First-principles data

Formula	Symmetry	Case	Method	Average volume per atom [Å³ per atom]	experiment
Ni4SrAs2	R-3m, no. 166	-	DFT (PBEsol)	15	-
Ga4SiO8	C2/m, no. 12	-	r2SCAN meta-GGA	10	-
RbYO2	R-3m	-	r2SCAN+rVV10	17	-
Sn18Zr30ScSi5	R-3m, no. 166	-	r2SCAN meta-GGA	21	-
CuMgInTe3	Cm	-	r2SCAN+rVV10	31	-
InTa4	C2/m, no. 12	-	r2SCAN meta-GGA	19	-
GaMgAg3La12Ge3S28	P3, no. 143	spin polarization neglected	r2SCANh	23	-
MoGdSr2O6	P21/c, no. 14	-	r2SCAN+U	14	-
Ag5LaF8	I-4m2, no. 119	-	r2SCAN meta-GGA	15	-
InAsTe3	P21/c	-	r2SCAN meta-GGA	35	-
MgAl(HAsO4)(AsO4)·2H2O	P21, no. 4	-	r2SCAN+rVV10	10	-
NiPdTe	P21/m	-	r2SCAN meta-GGA	17	-
ordered Cd0.2Zn0.8Se	I-4m2, no. 119	-	r2SCAN+rVV10	24	-
ordered AgIn0.5Ga0.5S2	I-4, no. 82	-	r2SCAN meta-GGA	23	-
Be4NbTi	F-43m, no. 216	-	r2SCAN meta-GGA	11	-
Sb2TeSe2	R-3m	-	r2SCAN+rVV10	29	Sb2TeSe2 (R3m): volume 28.79 Å³/atom (diffraction)
Pt2LuSi	Pnma, no. 62	-	r2SCAN meta-GGA	17	-
titanium(IV) carbonate	Pa-3, no. 205	-	r2SCAN+rVV10	12	-
Pd4Pr3Ge4	Immm, no. 71	-	r2SCAN meta-GGA	20	-
Cu4SbP10	R3m, no. 160	-	r2SCAN meta-GGA	18	-
WTi15Pb16O48	Fm-3m, no. 225	-	r2SCANh	12	-
CuZn2AlS4	I-42m	-	r2SCAN meta-GGA	19	-
lithium diselenide	P63/mmc, no. 194	-	HSE06 hybrid DFT	19	-
monoclinic rubidium tantalate	C2/m, no. 12	-	r2SCAN+rVV10	16	volume 16.53 Å³/atom (diffraction)